Computed values

[PET-OMat-S (machine-learned potential)] CeCo2SnGe (I4mm): volume = 18.3 Å³ per atom
[DFT-PBEsol] Al1 Ca1 La1 O4 (I4mm), +3% biaxial strain in the (110) plane: calculated smallest direct gap = 3.103 eV
[PET-OMAD-S (machine-learned potential)] Sn2Ge3Si3 (P3m1): elastic constant C44 = 27.51 GPa, Poisson's ratio (Hill average) = 0.280, Vickers hardness (empirical estimate) = 4.827 GPa, longitudinal speed of sound in a polycrystal = 4.778 km/s, transverse speed of sound in a polycrystal = 2.640 km/s, elastic Debye temperature = 301.9 K
[DFT-PBE] Ge1 N8 Si2 Sn3 (Pm), +0.5% biaxial strain in the (100) plane: electron effective mass = 0.22 electron masses
[PET-OMat-S (machine-learned potential)] Ru1 W2 (P-3m1): volume = 15.6 Å³ per atom
[MACE-MPA-0 (machine-learned potential)] wurtzite Si0.5Ge0.5 (P6_3mc) (remark: without LO-TO splitting): highest zone-center phonon = 320 cm⁻¹; vs measured: Si0.5Ge0.5 (diamond-type random alloy, Fd-3m): highest zone-centre phonon = 490 cm⁻¹ (film, 300 K, Raman scattering)
[rev-vdW-DF2] Re1 Te4 W1 (Cm) (remark: doubtful): formation energy = 0.06 eV per atom
[rev-vdW-DF2] Mn1 P1 S3 (C2/m), -1% biaxial strain in the (001) plane: calculated smallest direct gap = 0.989 eV; vs measured: unstrained Mn1 P1 S3 (C2/m): band gap = 3.0 eV
[DFT-PBE] B4 Fe2 Mo1 (Immm): magnetic moment = 0.20 μB per atom
[DFT-PBEsol] FeCoNi2 (F-43m): magnetic moment = 1.38 μB per atom
[DFT (LDA)] Se1 Te1 Ti1, sheet: work function = 5.07 eV
[DFT-PBE] ordered Ge0.5Si0.5O2 (P2/c): shortest distance from Ge to its first shell of neighbours = 1.881 Å, longest distance from Ge to its first shell of neighbours = 1.978 Å